DFT results

With r2SCAN, we obtain for inverse perovskite Ba3PbO [Pm-3m] a computed band gap of 0.00 eV.
Calculations on Si8CGe7 [C2] (+1.5% (001) biaxial strain, out-of-plane dimension fixed) with PBEsol (remark: doubtful: the gap is so narrow that the bands may be inverted) yield a mean electron effective mass of 0.28 electron masses.
With PBE, we obtain for GaAlO3 [R3c] (-1% [0001] uniaxial strain) (remark: without LO-TO splitting) a highest zone-center phonon frequency of 691 cm⁻¹.
Calculations on ScLuO3 [P3m1] with PBEsol yield a computed smallest direct gap of 3.933 eV.
With PBEsol, we obtain for hcp Zr (remark: without LO-TO splitting) a highest zone-center phonon frequency of 160 cm⁻¹.
Calculations on ordered CsSnCl1.5Br1.5 [Cm] with LDA yield a bulk modulus of 28 GPa.
Calculations on L10 CoPt [P4/mmm] (treated as non-magnetic) with PBEsol yield a volume of 12.5 Å³ per atom. Experiment gives CoPt (P4/mmm) a volume of 13.34 Å³/atom (diffraction).
With PBEsol, we obtain for ordered Ba0.5Sr0.5ZrO3 [Fm-3m] a hole mass (harmonic mean over directions) of 1.185 m_e.
Calculations on MgAg2SiS4 [I-4] with HSE06 yield a computed band gap of 3.01 eV.
With PBEsol, we obtain for InFe3O6 [R3] (+2% biaxial strain in the (0001) plane) a net magnetic moment of 0.50 μB per atom.
Calculations on TiTaAl6 [Cmmm] with PET-MAD-S 1.6 (machine-learned potential) yield a volume of 15.6 Å³ per atom.
With PET-OMat-S+D3(BJ) (machine-learned potential), we obtain for ordered GaSe0.25S0.75 [P3m1] a volume of 22.2 Å³ per atom.
Calculations on Si5GeN8 [Pm] (+4.5% biaxial strain in the (001) plane) with PBE yield a hole mass (harmonic mean over directions) of 1.079 m_e, an energy relative to the unstrained cell of 55.14 meV/atom and a mean in-plane stress, positive in tension of 17.12 GPa.
Calculations on Y3In4AlN8 [C222] (+4.5% [100] uniaxial strain) with PBEsol yield a volume of 13.1 Å³ per atom.
With r²SCAN0, we obtain for NaLiSO [P3m1] a computed smallest direct gap of 2.399 eV.
Calculations on VCuBr2F [P2/m] (at 2.5 GPa) with r2SCAN yield a volume of 19.5 Å³ per atom.
Calculations on Cu2HgHfS4 [I-42m] with PBE yield a volume of 21.7 Å³ per atom.
With PBEsol, we obtain for CuCNTe [R3m] a bulk modulus of 42 GPa.
With PBE, we obtain for Al6As5Sb [P3m1] (under biaxial strain of +1% in the (0001) plane) a lattice constant a of 4.152 Å, a lattice constant c of 20.07 Å, a density of 3.647 g/cm³, a mean distance to the nearest neighbour of 2.499 Å, a shortest distance from As to its first shell of neighbours of 2.482 Å and a longest distance from As to its first shell of neighbours of 2.523 Å.
With LDA, we obtain for ordered Sn0.25Si0.75C [P-43m] (-3.6% strain along [111], no Poisson relaxation) an energy relative to the unstrained cell of 22.42 meV/atom and a uniaxial stress, positive in tension of -17.98 GPa.
Calculations on ZnTe [P6_3mc] with LDA yield a volume of 27.0 Å³ per atom. As measured, ZnTe (F-43m) has a volume of 28.22 Å³/atom (diffraction).
With PBEsol, we obtain for Zr3GeSi2N8 [Pm] a mean distance from the Zr site to its 4 nearest neighbours of 2.032 Å.
With MACE-MPA-0 (machine-learned potential), we obtain for LiTi3O6 [P-3m1] (remark: doubtful: it includes the strain energy of another functional's geometry) a formation energy of -2.92 eV per atom.
Calculations on a nanosheet of WS2 (lattice parameters set to WSe2 values) with PW91 yield an ionization potential of 5.53 eV.
Calculations on cubic GeSe with PBE yield a longitudinal speed of sound in a polycrystal of 4.636 km/s, a transverse speed of sound in a polycrystal of 2.867 km/s and an elastic Debye temperature of 331.5 K.
Calculations on NbTi3O8 [C2/m] with r2SCAN yield a largest spin moment on one atom of 0.244 μB.
Calculations on gamma-Fe with PBE (remark: not the ground state) yield a net magnetic moment of 1.06 μB per atom. Experimentally, Fe (fcc, Fm-3m) has a saturation moment per atom of 2.5 μB (film, metastable fcc, epitaxial, high-spin, lattice constant 3.65 A).
Calculations on Hf2Mo2CN [Cmmm] with WC yield a computed band gap of 0.00 eV.
With PBE, we obtain for HfC [P63/mmc] a density of states within about 0.2 eV of the Fermi level of 0.085 states/eV per atom.
Calculations on Mg10ZnPb [P-62m] with PBE yield a volume of 22.6 Å³ per atom.
With LDA, we obtain for TaSiC2 [P-4m2] a density of states at the Fermi level of 0.512 states/eV per atom and a mean Fermi velocity of 4.060 10⁵ m/s.
Calculations on Fe2RuNi [R-3m] with SevenNet-0 (machine-learned potential) yield a formation energy of 0.06 eV per atom.